## Ca₂MnO₉Tc₃ (Pnma, #62)
HSE06 results
largest site-resolved magnetic moment: 4.24 μ_B
μ_0M_s: 0.00 T
ferromagnetic stabilization energy relative to the lowest competing magnetic order: -157 meV per magnetic atom

## MgS (P6₃/mmc, #194)
r2SCAN+rVV10 results
V/N: 20.9 A^3/atom
measured: MgS (Fm-3m): volume 17.61 Å³/atom (diffraction)